Computed values

Task: estimate the r2SCAN+U result for Ni₁₅Y₁₅PbTlO₅₆ in C2/m.
Answer: V/N 11 Å³/atom

Task: estimate the hybrid DFT (HSE06) result for CsTe₂O₆ in R3̄m.
Answer: calculated band gap 1.5 eV
In the lab, CsTe2O6 (R-3m) shows a band gap of 1.36 eV (powder, diffuse reflectance).

Task: estimate the r2SCAN+rVV10 result for Bi₃ThN in P2₁/m.
Answer: E_form -0.8 eV/atom

Task: estimate the DFT (r2SCAN) result for AlCo₄Si₃ in R3.
Answer: compression modulus 214 GPa

Q: What does DFT (r2SCAN) give for K2Mo3S4 in R-3?
A: The compression modulus is 27 GPa.

Task: estimate the DFT (r2SCAN) result for the (001) surface plane of Sc₃SiSb in I4/mmm.
Answer: surface energy γ 0.5 J/m^2

Q: What does DFT (r2SCAN) give for a neutral O vacancy in MgPb₂CaO₆ in R3 (under oxygen-rich conditions)?
A: The formation energy is 2.2 eV.

Task: estimate the DFT (r2SCAN) result for NiY₃ in Pnma.
Answer: formation energy of the most stable exchange antisite pair 4.28 eV

Q: What does hybrid DFT (HSE06) give for BeCdSe₂ in Pna2₁?
A: The calculated minimum direct band gap is 2.87 eV.

Task: estimate the hybrid DFT (HSE06) result for SnCaBa₂Te₄ in Cm.
Answer: E_form -1.5 eV/atom

Task: estimate the HSEsol result for Ag₂TeO₃ in P2₁/c.
Answer: calculated band gap 3.1 eV

Q: What does r2SCAN+rVV10 give for Zn₅Sr₇Si₅ in P6̄m2?
A: The net magnetization is 0.0 Bohr magnetons per atom.

Task: estimate the DFT (r2SCAN) result for the (110) surface of Sc2ON in P4/mmm.
Answer: work function 1.4 eV

Q: What does DFT (r2SCAN) give for V3W13SnSb in I4mm?
A: The maximum atomic magnetic moment μ_max is 0.98 μ_B, the net magnetization is 0.00 T, the absolute spin polarisation at the Fermi level is 0.00 % and the energy of the lowest non-ferromagnetic order relative to the ferromagnetic state is -6 meV per magnetic atom.

Task: estimate the DFT (r2SCAN) result for interstitial H in LiCo4P12 in Im-3.
Answer: interstitial hydrogen binding energy -0.33 eV, lattice volume expansion due to a single hydrogen interstitial 4.5 Å³ and change in total magnetic moment of the cell on adding one H atom 0.00 μ_B

Task: estimate the r2SCANh result for Ta₁₅PdAg₁₆O₄₇F in P1.
Answer: net magnetization 0.0 Bohr magnetons per atom